Computed values

Calculations on P2Te3 [Cm, #8] with r2SCAN+rVV10 yield a volume of 28.6 Å³ per atom. Calculations on Mn3Ru3GeAs2 [P-62m, #189] with r2SCAN yield a volume of 14.7 Å³ per atom. Calculations on tungsten dichloride dioxide [Fmm2, #42] (no spin) with r2SCAN+rVV10 yield a volume of 20.6 Å³ per atom. With r2SCAN, we obtain for KNdRu4As4 [C2/m, #12] a volume of 19.2 Å³ per atom. With HSE06, we obtain for Mn(PF6)I [Imma, #74] a volume of 19.6 Å³ per atom. Calculations on Cs3PaS4 [Pnma, #62] with r2SCAN+rVV10 yield a volume of 38.6 Å³ per atom. When Ca2(AsO4)Cl (Pbcm) is measured, the volume is 15.52 Å³/atom (diffraction). With r2SCAN, we obtain for spodiosite-type Ca2(AsO4)Cl a volume of 15.4 Å³ per atom. With r2SCAN, we obtain for Cu3BSe3 [R3c, #161] a volume of 19.1 Å³ per atom. With HSE06, we obtain for monoclinic LuAM a volume of 13.0 Å³ per atom. With r2SCAN, we obtain for WFeC [Pnma, #62] a volume of 10.4 Å³ per atom. Measurements on TbCrO4 (I41/amd) find a volume of 13.48 Å³/atom (diffraction). With PBE, we obtain for terbium chromate(V) [I41/amd, #141] a volume of 13.6 Å³ per atom. When GeO2 (P42/mnm) is measured, the volume is 9.26 Å³/atom (diffraction). Calculations on germanium dioxide [P-3m1, #164] with r2SCAN+U+rVV10 yield a volume of 10.8 Å³ per atom. In the lab, Mg(ClO4)2 (P21/c) shows a volume of 12.82 Å³/atom (296 K, diffraction). Calculations on magnesium perchlorate [R-3, #148] with r2SCAN yield a volume of 13.7 Å³ per atom. Calculations on CsAuHg [Cmcm, #63] with r2SCAN+rVV10 yield a volume of 35.3 Å³ per atom. Calculations on Tl4SnSe3 [I4/mcm, #140] with HSE06+D3 yield a volume of 26.5 Å³ per atom. Calculations on Ag2AuCl5 [P-1] with r2SCAN yield a volume of 25.5 Å³ per atom.